Relaxed structures from a DFT study of W on Pb's site in PbZrO3 (Pbam)

They can include metastable forms and reference structures, such as a clean host or a free molecule. Learned potentials proposed many of the starting structures, and made any amorphous part.

A periodic cell (O48Pb15WZr16, net moment 2 μB), relaxed in HSE06:
80
Lattice="-5.9157 0 8.2202 5.9157 0 8.2202 0 11.8259 0" pbc="T T T"
O 0.295 2.794 1.837
O -0.208 9.076 1.888
Zr -1.41 7.439 2.057
O -0.093 5.833 2.287
O 0.144 0.325 2.643
W 0.378 2.262 3.876
O 1.66 3.796 4.045
Pb -1.558 4.463 4.015
Pb 1.853 7.491 4.092
O -1.728 7.66 4.11
O 1.313 10.07 4.133
Pb -1.09 10.612 4.078
O -1.531 1.433 4.157
O 2.846 5.89 5.792
O 0.284 2.599 5.906
O -0.136 5.703 5.908
O -3.208 6.145 6.032
O 2.944 0.013 6.121
Zr 4.365 1.459 6.147
Zr 1.48 4.406 6.137
Zr -1.392 7.334 6.131
O -0.235 11.551 6.083
O -3.077 0.08 6.24
Zr -1.59 1.435 6.22
Zr -4.397 10.373 6.17
Zr 1.559 10.393 6.156
O -2.725 3.149 6.338
O 3.207 3.121 6.418
O 2.823 8.764 6.41
O -0.057 8.796 6.476
O -3.002 8.89 6.488
Pb -4.095 7.446 8.018
Pb -1.176 10.263 8.005
Pb 4.186 4.427 8.146
O 4.761 1.153 8.211
O -1.112 1.373 8.237
Pb -4.688 1.49 8.189
Pb -1.73 4.391 8.212
O 1.624 4.556 8.159
O -4.147 4.71 8.238
O -1.752 7.056 8.232
O 4.183 7.076 8.221
Pb 4.711 10.245 8.17
O 1.213 10.664 8.24
Pb 1.234 1.431 8.288
Pb 1.79 7.508 8.268
O -4.797 10.709 8.279
O 2.836 8.802 9.986
O -2.652 3.196 10.052
O 3.201 3.16 10.128
O -3.124 8.8 10.149
O -0.087 8.907 10.093
Zr 4.338 1.483 10.193
O 0.308 2.72 10.163
Zr -4.437 4.53 10.231
O 2.94 0.029 10.265
Zr -1.543 1.499 10.293
Zr 1.422 4.479 10.267
Zr -1.428 7.415 10.265
Zr -4.328 10.429 10.307
Zr 1.54 10.352 10.281
O -2.862 11.806 10.322
O -0.161 5.787 10.395
O 2.785 6.061 10.427
O 0.008 11.812 10.65
O -3.034 5.954 10.703
Pb 1.135 1.583 12.261
O -1.274 1.826 12.338
O 1.406 4.205 12.33
Pb -1.644 4.473 12.26
Pb 1.829 7.341 12.288
O -1.64 7.673 12.347
Pb -1.109 10.427 12.262
O 1.385 10.037 12.351
O -0.082 11.74 14.038
O -0.168 5.762 14.326
Zr 1.425 4.436 14.354
Zr -1.422 7.37 14.381
O 0.221 2.78 14.631
O -0.076 8.874 14.654

A periodic cell (O48Pb15WZr16, charge +1, net moment 3 μB), relaxed in HSE06 with forces of up to 0.22 eV/Å left:
80
Lattice="-5.9157 0 8.2202 5.9157 0 8.2202 0 11.8259 0" pbc="T T T"
Zr 1.406 4.62 2.008
Zr -1.431 7.432 2.038
O -0.271 9.168 1.969
O 0.045 2.988 2.066
Zr 1.508 10.363 2.097
O 0.033 6.037 2.237
O 0.225 0.328 2.493
W 1.537 1.803 2.866
O 1.683 3.69 4.028
Pb -1.832 4.37 4.02
O -1.695 1.766 4.118
O -1.659 7.751 4.116
O 1.276 10.014 4.137
Pb 1.803 7.466 4.244
Pb -1.13 10.192 4.192
O 2.993 5.803 5.724
O -2.894 5.833 5.864
O 0.063 5.888 5.942
Zr -1.481 1.426 6.08
Zr 4.359 1.451 6.149
Zr 1.433 4.356 6.076
Zr 1.574 10.414 6.143
O -0.038 11.749 6.11
O 3.105 11.692 6.14
Zr -1.396 7.289 6.156
Zr -4.367 10.342 6.177
O -2.945 11.787 6.193
O 2.695 8.645 6.293
O -0.222 8.973 6.294
O -3.148 8.707 6.382
O 0.036 2.918 6.516
O -2.866 2.999 6.459
O 3.076 3.001 6.484
Pb -4.66 1.422 7.853
Pb -1.122 10.344 8.037
Pb -1.753 4.202 8.071
Pb 4.684 10.42 8.148
O 4.758 1.19 8.239
Pb 1.129 1.601 8.187
Pb 4.074 4.315 8.204
O -4.202 4.735 8.235
O 1.729 4.733 8.168
O -1.755 7.126 8.225
O 4.139 7.178 8.212
Pb -4.083 7.534 8.186
Pb 1.75 7.524 8.203
O 1.258 10.403 8.218
O -1.281 1.234 8.269
O -4.73 10.595 8.273
O 0.123 2.899 10.026
O 3.075 3.052 9.975
O 2.712 8.663 10.142
O -3.147 8.809 10.097
O -2.901 2.953 10.171
Zr 1.407 4.495 10.238
O -0.191 8.994 10.212
Zr -1.417 1.431 10.303
Zr 4.343 1.472 10.305
Zr -1.413 7.393 10.27
Zr 1.559 10.375 10.267
O 3.088 11.705 10.292
O 0.02 5.959 10.445
O 0.065 0.014 10.51
O 3.006 5.884 10.598
O -3.102 0.199 10.656
O -2.945 5.878 10.696
Pb 1.827 7.439 12.245
O 1.648 4.086 12.307
Pb -1.792 4.447 12.269
O -1.649 7.759 12.338
Pb -1.087 10.158 12.311
Pb 1.187 1.55 12.401
O -1.204 1.773 12.367
O 1.353 10.064 12.351
O 0.137 0.106 14.238
O 0.031 5.959 14.241
Zr 1.411 4.483 14.366
Zr -1.412 7.359 14.389
O -0.232 9.041 14.511
O 0.156 2.869 14.556

A periodic cell (O48Pb15WZr16, charge +4), relaxed in DD-RSH-CAM with forces of up to 0.26 eV/Å left:
80
Lattice="-5.9157 0 8.2202 5.9157 0 8.2202 0 11.8259 0" pbc="T T T"
O -0.176 8.944 1.948
O 0.331 2.62 2.024
Zr -1.435 7.289 2.012
Zr 1.331 10.174 2.084
O -0.077 5.763 2.261
O 0.034 0.14 2.49
W 0.907 1.509 3.657
O -1.146 1.868 4.021
Pb -1.791 4.486 3.999
O -1.652 7.697 4.096
O 1.324 10.007 4.12
O 1.422 3.225 4.17
Pb 1.78 7.274 4.162
Pb -1.201 10.045 4.223
O 0.673 0.639 5.235
O 2.927 5.817 5.692
O -2.938 5.91 5.872
O 0.056 5.889 5.94
O -2.695 11.751 6.015
Zr 4.358 1.475 6.134
Zr -1.498 1.609 6.125
Zr 1.662 10.334 6.098
Zr 1.446 4.352 6.218
Zr -1.344 7.319 6.166
O -0.265 9.121 6.212
Zr -4.238 10.472 6.162
O 3.24 11.61 6.204
O -2.824 3.012 6.277
O -3.17 8.702 6.252
O 2.777 8.733 6.396
O 3.089 3.006 6.471
O 0.01 2.986 6.667
Pb 4.713 10.351 7.887
Pb -4.77 1.515 8.049
Pb -1.695 4.367 8.148
Pb -4.085 7.599 8.086
O 1.123 10.601 8.116
O -1.256 1.164 8.194
O 4.747 1.347 8.23
Pb 4.105 4.289 8.196
O -4.252 4.606 8.225
O 1.755 4.697 8.202
O 4.131 7.086 8.201
O -1.774 7.151 8.202
O -4.591 10.524 8.245
Pb 1.131 1.553 8.29
Pb 1.804 7.545 8.293
Pb -1.163 10.35 8.317
O 2.764 8.764 10.05
O 0.174 2.795 10.081
O 3.151 3.124 10.095
O -2.631 3.243 10.069
O -3.125 8.798 10.082
O -0.155 8.906 10.111
Zr 4.249 1.433 10.206
Zr -4.459 4.406 10.169
Zr 1.506 10.382 10.246
O 2.854 0.049 10.278
Zr -1.472 1.567 10.319
Zr 1.405 4.504 10.269
Zr -1.462 7.419 10.272
O -0.187 5.775 10.406
O -0.228 11.685 10.374
O 2.909 5.924 10.581
O -3.093 5.843 10.788
O -3.486 0.822 11.168
Pb -1.607 4.581 12.146
O 1.563 4.125 12.306
O -1.647 7.683 12.324
O 1.327 10.146 12.32
O -1.147 1.725 12.351
Pb 1.851 7.522 12.422
Pb -1.042 10.194 12.382
Pb 1.153 1.681 12.481
O 0 5.924 14.219
O 0.145 0.058 14.34
Zr 1.422 4.513 14.357
Zr -1.431 7.321 14.36
O 0.228 2.812 14.508
O -0.226 9.008 14.481

A periodic cell (O48Pb15WZr16, charge +3, net moment 1 μB), relaxed in DD-RSH-CAM:
80
Lattice="-5.9157 0 8.2202 5.9157 0 8.2202 0 11.8259 0" pbc="T T T"
O 0.336 2.582 2.018
Zr -1.398 7.327 2.03
O -0.143 9.001 1.958
Zr 1.446 4.422 2.052
Zr 1.452 10.291 2.119
O -0.072 5.779 2.265
O -0.023 0.081 2.498
W 0.875 1.46 3.592
O -1.17 1.948 4.032
Pb -1.813 4.459 3.973
O 1.478 3.448 4.106
O -1.653 7.697 4.105
O 1.324 9.971 4.139
Pb 1.815 7.342 4.199
Pb -1.167 10.045 4.176
O 0.658 0.634 5.176
O 2.952 5.819 5.765
O -2.941 5.918 5.918
O 0.066 5.894 5.925
O -2.674 11.749 6.014
Zr 4.357 1.45 6.146
Zr -1.506 1.622 6.112
Zr 1.436 4.324 6.101
Zr 1.679 10.329 6.124
Zr -1.345 7.29 6.175
O -0.272 9.107 6.245
Zr -4.233 10.5 6.157
O 3.229 11.598 6.163
O -2.833 3.017 6.284
O -3.179 8.712 6.268
O 2.759 8.708 6.372
O 3.08 2.984 6.451
O 0.006 2.975 6.639
Pb -4.767 1.6 8.027
Pb 4.793 10.255 8.02
Pb 4.049 4.298 8.141
Pb -4.078 7.643 8.124
O 1.135 10.584 8.125
O -1.299 1.223 8.216
O 4.737 1.345 8.24
Pb -1.737 4.329 8.204
O 1.731 4.615 8.194
O -1.757 7.202 8.214
O 4.182 7.178 8.214
O -4.605 10.51 8.246
Pb 1.076 1.639 8.324
O -4.248 4.488 8.263
Pb 1.829 7.527 8.33
Pb -1.142 10.23 8.262
O 2.797 8.803 10.047
O 0.183 2.794 10.145
O 3.157 3.133 10.115
O -2.611 3.231 10.131
O -3.083 8.846 10.092
O -0.122 8.894 10.067
Zr 4.236 1.437 10.208
Zr 1.399 4.528 10.25
O 2.834 0.069 10.319
Zr -1.601 1.443 10.313
Zr -1.442 7.409 10.294
Zr 1.497 10.385 10.256
O -0.182 5.785 10.385
O -0.199 11.714 10.431
O 2.905 5.964 10.514
O -3.07 5.87 10.742
O -3.47 0.569 10.894
Pb -1.668 4.423 12.107
O -1.231 1.74 12.345
Pb 1.093 1.704 12.317
O 1.581 4.153 12.311
O -1.647 7.701 12.337
O 1.338 10.113 12.331
Pb 1.853 7.519 12.464
Pb -1.044 10.227 12.479
O 0.14 0.053 14.274
O 0.041 5.952 14.268
Zr 1.419 4.501 14.379
Zr -1.421 7.294 14.366
O 0.18 2.842 14.512
O -0.226 9.013 14.501

A periodic cell (O48Pb15WZr16, charge +2, net moment 2 μB), relaxed in DD-RSH-CAM with forces of up to 0.11 eV/Å left:
80
Lattice="-5.9157 0 8.2202 5.9157 0 8.2202 0 11.8259 0" pbc="T T T"
O -0.256 9.09 1.951
Zr 1.431 4.441 2.055
Zr -1.377 7.37 2.054
O 0.056 5.932 2.216
O 0.126 2.839 2.289
O 0.197 0.291 2.706
O -1.478 1.772 4.107
W 0.508 1.935 4.106
O 1.643 3.648 4.106
Pb -1.865 4.567 4.107
Pb 1.779 7.503 4.105
O -1.669 7.594 4.107
O 1.357 9.984 4.107
Pb -1.034 10.378 4.105
O 0.197 0.291 5.512
O 2.962 5.814 5.717
O 0.124 2.841 5.922
O -2.91 5.851 5.918
O 0.058 5.931 5.996
Zr 4.341 1.427 6.145
Zr 1.57 10.424 6.122
Zr -1.563 1.444 6.214
Zr 1.434 4.439 6.158
Zr -1.374 7.367 6.159
Zr -4.349 10.384 6.156
O -2.85 11.736 6.171
O 3.108 11.69 6.151
O -3.202 8.679 6.288
O 2.714 8.719 6.301
O -0.257 9.089 6.265
O -2.845 2.991 6.425
O 3.16 3.052 6.407
Pb -4.736 1.464 7.883
Pb 4.753 10.174 8.119
O -1.139 1.397 8.195
O 4.777 1.392 8.241
Pb -1.873 4.221 8.213
Pb 4.042 4.223 8.219
O 1.692 4.606 8.176
O -1.762 7.27 8.234
O 4.155 7.271 8.2
Pb -4.1 7.595 8.202
Pb 1.816 7.598 8.23
O 1.197 10.463 8.182
O -4.221 4.607 8.259
Pb -1.161 10.172 8.31
O -4.717 10.457 8.251
Pb 1.182 1.461 8.551
O 3.072 2.993 10.008
O -2.749 3.058 10.034
O -3.202 8.718 10.136
O 2.716 8.684 10.142
Zr 4.352 1.444 10.22
O 0.206 2.841 10.206
O -0.246 9.019 10.176
O 0.15 0.111 10.298
Zr -1.575 1.425 10.29
Zr 1.403 4.516 10.267
Zr -1.444 7.332 10.289
Zr -4.347 10.422 10.312
Zr 1.566 10.382 10.278
O -2.811 11.693 10.283
O 3.061 11.739 10.265
O -0.033 5.912 10.408
O 3.005 5.853 10.515
O -2.958 5.817 10.72
O -1.279 1.64 12.328
Pb 1.094 1.708 12.321
O 1.656 4.157 12.327
Pb -1.789 4.397 12.317
Pb 1.88 7.543 12.334
O -1.663 7.761 12.327
Pb -1.135 10.112 12.331
O 1.299 10.114 12.327
O -0.024 5.92 14.249
O 0.151 0.11 14.359
Zr 1.402 4.513 14.387
Zr -1.445 7.329 14.364
O 0.2 2.843 14.456
O -0.249 9.021 14.475

A periodic cell (O48Pb15WZr16, charge +1, net moment 1 μB), relaxed in DD-RSH-CAM:
80
Lattice="-5.9157 0 8.2202 5.9157 0 8.2202 0 11.8259 0" pbc="T T T"
O -0.099 11.729 1.702
Zr -1.413 7.294 2.019
O -0.04 5.82 2.122
O -0.232 8.965 2.08
O 0.299 2.766 2.269
O -1.093 1.319 4.106
W 0.479 2.546 4.105
O 1.733 4.097 4.106
Pb -1.783 4.46 4.095
O -1.667 7.607 4.106
Pb 1.857 7.595 4.11
Pb -1.145 9.959 4.111
O 1.227 10.249 4.105
O 0.295 2.772 5.941
O 2.923 5.975 5.903
O -3.034 5.984 5.982
Zr 4.327 1.428 6.145
O -2.681 3.082 6.107
O -0.033 5.826 6.093
O -0.235 8.966 6.128
Zr 1.534 10.456 6.139
O 2.956 0.013 6.232
Zr -1.579 1.323 6.193
O 3.285 3.193 6.221
Zr 1.55 4.59 6.235
Zr -1.412 7.293 6.195
O -3.157 8.773 6.187
O 2.731 8.763 6.168
O -3.059 0.044 6.292
O -0.099 11.728 6.507
Pb -4.794 1.462 7.96
Pb -1.111 10.246 8.112
O -1.307 1.768 8.191
O 4.607 1.772 8.242
Pb -1.757 4.094 8.162
O -4.193 4.371 8.212
O 1.728 4.37 8.22
O -1.702 7.45 8.225
O 4.215 7.445 8.205
Pb -4.081 7.76 8.23
Pb 1.835 7.761 8.21
O -4.631 10.067 8.22
O 1.284 10.068 8.211
Pb 4.16 4.099 8.271
Pb 4.804 10.242 8.329
Pb 1.123 1.456 8.471
O -0.016 0.032 9.962
O 2.854 0.048 10.139
O -2.96 0.014 10.201
Zr 4.338 1.323 10.239
O 0.278 2.777 10.25
O -2.634 3.191 10.205
Zr -4.363 4.591 10.198
O 2.764 8.775 10.237
Zr -1.589 1.431 10.289
O 3.244 3.088 10.333
Zr 1.419 4.534 10.271
O -0.056 5.876 10.311
Zr -1.406 7.346 10.259
O -3.182 8.768 10.26
Zr 1.486 10.357 10.297
Zr -4.382 10.457 10.295
O 2.883 5.981 10.446
O -0.201 9.001 10.353
O -2.996 5.981 10.522
O -1.235 1.619 12.327
Pb 1.17 1.85 12.325
Pb -1.753 4.248 12.337
O 1.498 4.203 12.325
Pb 1.895 7.458 12.34
O -1.682 7.673 12.325
Pb -1.178 10.007 12.326
O 1.225 10.357 12.326
O -0.056 5.875 14.333
O -0.2 8.999 14.295
O 0.275 2.779 14.401
Zr 1.423 4.531 14.38
Zr -1.406 7.345 14.393
Zr 1.484 10.359 14.357
O -0.013 0.036 14.689

A periodic cell (O48Pb15WZr16), relaxed in DD-RSH-CAM:
80
Lattice="-5.9157 0 8.2202 5.9157 0 8.2202 0 11.8259 0" pbc="T T T"
O 0.376 2.792 1.889
Zr -1.409 7.443 2.036
O -0.277 9.148 2.065
O -0.114 5.844 2.209
O 0.185 0.28 2.615
W 0.318 2.177 3.798
Pb -1.648 4.431 3.876
Pb -1.167 10.51 3.889
O 1.458 3.866 4.007
O -1.711 7.55 4.12
Pb 1.828 7.701 4.067
O -1.459 1.27 4.23
O 1.3 10.091 4.153
O 0.166 2.616 5.779
O -0.054 5.745 5.986
Zr 4.33 1.394 6.128
Zr 1.465 4.383 6.099
Zr -1.363 7.271 6.1
Zr -1.568 1.408 6.242
O 2.959 5.772 6.16
O -3.125 6.088 6.183
O 2.733 8.678 6.214
Zr -4.395 10.413 6.175
Zr 1.53 10.432 6.154
O 2.997 11.753 6.15
O -2.819 3.064 6.279
O 3.118 3.021 6.352
O -0.113 8.824 6.379
O -3.051 8.864 6.421
O -0.132 11.615 6.371
O -2.95 11.79 6.405
Pb 4.396 4.373 7.702
Pb -4.062 7.444 7.907
Pb -1.24 10.173 7.884
Pb -4.816 1.516 8.008
Pb 1.762 7.75 8.133
Pb 4.759 10.272 8.103
O 4.698 1.314 8.221
Pb -1.768 4.224 8.193
O 1.318 4.158 8.154
O -4.171 4.558 8.247
O -1.719 7.287 8.244
O 4.197 7.503 8.24
O 1.415 10.119 8.246
O -1.14 1.746 8.251
O -4.764 10.497 8.311
Pb 1.196 1.731 8.366
O -2.566 3.228 10.207
Zr 1.464 4.538 10.201
Zr -4.467 4.578 10.224
Zr -1.463 7.392 10.244
O 0.093 0.054 10.323
Zr -1.521 1.426 10.307
Zr 4.403 1.56 10.268
O 0.296 2.769 10.321
O 2.759 8.727 10.33
Zr -4.335 10.476 10.31
Zr 1.583 10.452 10.259
O 3.106 11.727 10.336
O -2.857 11.805 10.266
O 3.102 3.116 10.354
O -0.171 5.775 10.409
O 2.836 6.012 10.393
O -3.139 8.803 10.36
O -0.136 8.917 10.382
O -2.987 5.923 10.644
Pb -1.583 4.429 11.958
Pb 1.851 7.536 12.09
Pb 1.175 1.743 12.174
Pb -1.061 10.104 12.19
O -1.206 1.67 12.334
O 1.408 4.242 12.324
O -1.655 7.618 12.378
O 1.332 10.207 12.365
Zr 1.487 4.486 14.328
O 0.05 0.065 14.398
Zr -1.444 7.369 14.391
O -0.104 5.836 14.527
O -0.16 8.976 14.5
O 0.073 2.972 14.657

A periodic cell (O48Pb15WZr16, charge -1, net moment 3 μB), relaxed in DD-RSH-CAM:
80
Lattice="-5.9157 0 8.2202 5.9157 0 8.2202 0 11.8259 0" pbc="T T T"
O 0.3 2.675 2.043
Zr 1.415 4.512 2.015
O -0.154 8.904 1.98
O -0.141 11.593 1.985
O -0.092 5.81 2.092
Zr -1.418 7.347 2.077
O -1.126 1.218 4.106
W 0.393 2.619 4.106
O 1.74 4.243 4.106
Pb -1.746 4.425 4.112
O -1.722 7.501 4.105
Pb 1.816 7.74 4.105
O 1.254 10.178 4.107
Pb -1.055 10.517 4.11
O -2.793 3.039 5.951
O 2.78 8.746 6.032
O 2.953 0.032 6.133
O -0.097 5.804 6.112
Zr -1.42 7.347 6.134
O -2.956 0.016 6.202
Zr 4.389 1.413 6.167
Zr -1.543 1.455 6.195
O 0.299 2.672 6.168
O 3.272 3.165 6.199
Zr 1.416 4.509 6.198
O -3.122 8.783 6.179
O -0.155 8.904 6.229
Zr -4.39 10.446 6.187
Zr 1.596 10.442 6.161
O -0.145 11.59 6.224
O 2.908 5.888 6.434
O -3.11 6.012 6.386
Pb 4.206 4.488 7.882
Pb -1.094 10.21 7.916
Pb -4.737 1.774 8.146
Pb -4.044 7.544 8.09
O -1.243 1.518 8.216
O 4.668 1.52 8.219
O -4.336 4.138 8.217
O 1.558 4.133 8.217
O -1.688 7.573 8.222
O 4.222 7.576 8.211
O -4.612 10.229 8.221
O 1.298 10.23 8.213
Pb 1.185 1.772 8.275
Pb 1.879 7.527 8.325
Pb -1.736 4.489 8.53
Pb 4.83 10.21 8.508
O -3.003 5.885 10.011
O 2.805 6.011 10.046
O -0.156 5.772 10.098
O 2.957 0.021 10.233
Zr 4.376 1.458 10.237
O 0.249 2.748 10.19
O -2.641 3.162 10.235
Zr 1.539 10.441 10.239
O -2.95 0.022 10.314
Zr -1.528 1.419 10.263
Zr 1.454 4.515 10.289
Zr -1.421 7.398 10.284
O 2.79 8.782 10.259
Zr -4.322 10.442 10.273
O -3.133 8.749 10.407
O -0.099 8.891 10.409
O 3.12 3.036 10.487
O -0.044 11.755 10.485
O -1.262 1.771 12.327
Pb 1.184 1.806 12.306
Pb -1.726 4.146 12.325
O 1.207 4.26 12.325
O -1.745 7.279 12.328
Pb 1.812 7.805 12.325
O 1.401 10.149 12.326
Pb -1.013 10.296 12.281
O -0.039 11.766 14.195
O -0.081 8.878 14.267
Zr 1.451 4.513 14.359
Zr -1.417 7.411 14.366
O 0.238 2.768 14.479
O -0.162 5.769 14.559

A periodic cell (O48Pb15WZr16, charge -2, net moment 2 μB), relaxed in DD-RSH-CAM with forces of up to 0.10 eV/Å left:
80
Lattice="-5.9157 0 8.2202 5.9157 0 8.2202 0 11.8259 0" pbc="T T T"
O -0.109 8.868 1.861
O 0.269 2.685 1.958
Zr 1.43 4.442 2.085
Zr -1.389 7.366 2.062
O -0.187 11.576 2.085
O -0.124 5.776 2.276
O -1.393 1.225 4.104
W 0.266 2.595 4.106
O 1.789 4.053 4.107
Pb -1.623 4.607 4.12
Pb 1.938 7.443 4.07
O -1.736 7.651 4.105
O 1.255 10.161 4.107
Pb -1.074 10.557 4.103
O -0.136 5.772 5.942
O 2.886 5.913 5.879
O 2.94 0.019 6.093
Zr 4.342 1.423 6.142
Zr 1.426 4.449 6.127
O -3.2 6.134 6.121
Zr -1.391 7.376 6.148
Zr 1.603 10.376 6.141
O -0.192 11.576 6.13
O -3.025 0.072 6.243
Zr -1.486 1.499 6.155
Zr -4.367 10.422 6.178
O 0.271 2.684 6.257
O -2.728 3.135 6.294
O 3.22 3.129 6.34
O 2.821 8.761 6.263
O -3.031 8.858 6.387
O -0.106 8.869 6.355
Pb -1.129 10.355 7.914
Pb -4.066 7.517 8.022
Pb -4.726 1.574 8.08
O 4.745 1.333 8.171
Pb 4.062 4.335 8.155
O -4.213 4.517 8.246
O 1.702 4.516 8.185
O -1.731 7.192 8.215
O 4.182 7.18 8.219
O -4.686 10.491 8.224
O 1.224 10.483 8.21
O -1.176 1.339 8.26
Pb 1.188 1.582 8.343
Pb -1.851 4.327 8.273
Pb 1.863 7.522 8.372
Pb 4.795 10.351 8.515
O 2.875 8.846 10.047
O 0.261 2.764 10.129
O -2.703 3.127 10.086
O 3.179 3.125 10.133
O 2.9 0.064 10.187
Zr -1.407 7.395 10.247
O -3.1 8.759 10.212
O -0.057 8.875 10.243
Zr 1.558 10.422 10.246
O -2.963 0.015 10.347
Zr -1.572 1.434 10.291
Zr 4.428 1.501 10.273
Zr 1.408 4.5 10.29
O -0.134 5.8 10.308
O 2.729 6.119 10.322
Zr -4.312 10.382 10.291
O -3.034 5.923 10.562
O -0.028 11.788 10.581
Pb 1.1 1.678 12.334
O -1.259 1.821 12.327
O 1.39 4.198 12.327
Pb -1.741 4.436 12.349
Pb 1.86 7.508 12.312
O -1.656 7.563 12.329
O 1.407 10.096 12.324
Pb -0.982 10.285 12.289
O -0.026 11.791 14.075
O -0.144 5.79 14.347
Zr 1.405 4.502 14.363
Zr -1.41 7.402 14.399
O -0.033 8.851 14.438
O 0.267 2.761 14.519

A periodic cell (O48Pb15WZr16, charge -3, net moment 1 μB), relaxed in DD-RSH-CAM:
80
Lattice="-5.9157 0 8.2202 5.9157 0 8.2202 0 11.8259 0" pbc="T T T"
O 0.269 2.633 1.99
O -0.05 5.934 1.959
O -0.152 8.928 1.962
O -0.128 11.575 2.012
Zr 1.279 4.46 2.127
Zr -1.427 7.396 2.05
O -1.194 1.149 4.067
W 0.26 2.725 4.117
O 1.806 4.273 4.143
Pb -1.682 4.501 4.078
O -1.703 7.533 4.104
Pb 1.816 7.722 4.083
O 1.27 10.152 4.094
Pb -1.084 10.571 4.064
O 2.769 8.723 6.035
Zr -1.47 1.586 6.095
O -0.076 5.846 6.12
Zr -1.42 7.369 6.15
Zr 1.602 10.431 6.143
O 2.986 11.817 6.067
Zr 4.392 1.422 6.178
O 0.33 2.675 6.241
O -2.977 2.911 6.247
O 3.239 3.132 6.226
Zr 1.382 4.465 6.169
O -3.114 8.762 6.22
Zr -4.33 10.455 6.188
O -0.102 11.611 6.176
O -2.863 11.773 6.215
O -0.157 8.912 6.253
O -3.105 5.979 6.437
O 2.908 5.89 6.5
Pb -1.148 10.385 7.807
Pb 4.176 4.494 7.883
Pb -4.606 1.837 8.058
O -1.179 1.419 8.222
O 4.632 1.374 8.198
O 1.555 4.138 8.242
Pb -4.043 7.492 8.161
O -1.684 7.489 8.245
Pb 1.881 7.478 8.238
O 4.207 7.618 8.193
O -4.62 10.26 8.217
O 1.309 10.284 8.197
Pb 1.219 1.778 8.298
O -4.355 4.167 8.258
Pb -1.899 4.527 8.513
Pb 4.829 10.322 8.501
O 2.813 6.02 9.985
O -3.006 5.856 10.064
Zr -1.522 1.407 10.234
Zr 4.417 1.489 10.244
O 0.258 2.727 10.219
O -2.669 3.109 10.239
O -0.126 5.787 10.175
Zr 1.543 10.431 10.217
O 2.98 11.799 10.232
Zr 1.469 4.52 10.285
Zr -1.404 7.388 10.289
O 2.786 8.777 10.271
Zr -4.315 10.427 10.269
O -2.929 11.819 10.308
O 3.095 3.02 10.427
O -3.138 8.728 10.382
O -0.066 8.857 10.463
O -0.015 11.759 10.546
Pb 1.156 1.779 12.236
O -1.251 1.768 12.321
Pb -1.741 4.148 12.26
O 1.211 4.217 12.345
O -1.775 7.261 12.34
Pb 1.809 7.824 12.29
O 1.452 10.143 12.334
Pb -0.984 10.343 12.349
O -0.006 11.761 14.144
O -0.081 8.877 14.226
Zr 1.44 4.497 14.364
Zr -1.407 7.408 14.369
O 0.158 2.8 14.53
O -0.15 5.792 14.57

A periodic cell (O48Pb15WZr16, charge -4), relaxed in DD-RSH-CAM:
80
Lattice="-5.9157 0 8.2202 5.9157 0 8.2202 0 11.8259 0" pbc="T T T"
O -0.003 5.972 1.92
O 0.364 2.601 1.974
O -0.179 8.934 1.956
O -0.109 11.593 2.021
Zr -1.464 1.574 2.086
Zr 1.29 4.456 2.096
Zr -1.435 7.383 2.053
O -1.161 1.109 4.106
W 0.232 2.745 4.103
O 1.849 4.24 4.105
Pb -1.616 4.484 4.102
O -1.696 7.545 4.106
Pb 1.803 7.73 4.112
O 1.27 10.153 4.105
Pb -1.098 10.571 4.116
O 2.758 8.722 6.027
Zr -1.462 1.577 6.125
Zr 1.286 4.468 6.11
O 2.995 11.804 6.104
Zr 4.399 1.411 6.212
O 0.362 2.608 6.237
O 3.248 3.114 6.21
Zr -1.438 7.389 6.169
O -3.138 8.766 6.155
Zr -4.336 10.445 6.21
Zr 1.593 10.431 6.159
O -0.109 11.594 6.192
O -2.878 11.768 6.2
O -2.966 2.905 6.267
O -0.018 5.966 6.287
O -0.175 8.938 6.254
O 2.912 5.868 6.428
O -3.09 5.987 6.487
Pb 4.024 4.491 7.929
Pb -1.122 10.381 7.864
Pb -4.586 1.829 8.056
O -1.229 1.404 8.224
O 4.686 1.397 8.205
O -4.389 4.157 8.23
O 1.55 4.158 8.192
Pb 1.862 7.475 8.23
O 4.215 7.583 8.177
O -4.612 10.275 8.222
O 1.307 10.268 8.209
Pb -4.058 7.432 8.274
O -1.704 7.599 8.253
Pb 1.308 1.821 8.373
Pb -1.853 4.485 8.526
Pb 4.773 10.383 8.591
O 2.825 5.982 9.932
O -3.014 5.88 9.967
O -0.121 5.806 10.127
Zr -1.519 1.411 10.225
O 0.189 2.788 10.183
O 2.95 2.908 10.166
O -2.677 3.12 10.21
O 2.777 8.759 10.244
Zr 1.567 10.45 10.235
O 3.047 11.757 10.227
Zr 1.461 4.503 10.293
Zr -1.396 7.394 10.287
Zr -4.325 10.434 10.271
O -2.93 11.813 10.317
O -3.17 8.711 10.392
O -0.095 8.883 10.464
O 0.013 11.79 10.507
O -1.261 1.76 12.322
Pb 1.118 1.779 12.343
Pb -1.745 4.104 12.347
O 1.233 4.213 12.326
O -1.795 7.27 12.321
Pb 1.817 7.834 12.345
O 1.456 10.151 12.324
Pb -0.982 10.301 12.366
O 0.004 11.769 14.115
O -0.104 8.882 14.159
O 0.201 2.765 14.449
Zr 1.466 4.513 14.365
Zr -1.408 7.377 14.368
O -0.116 5.808 14.503
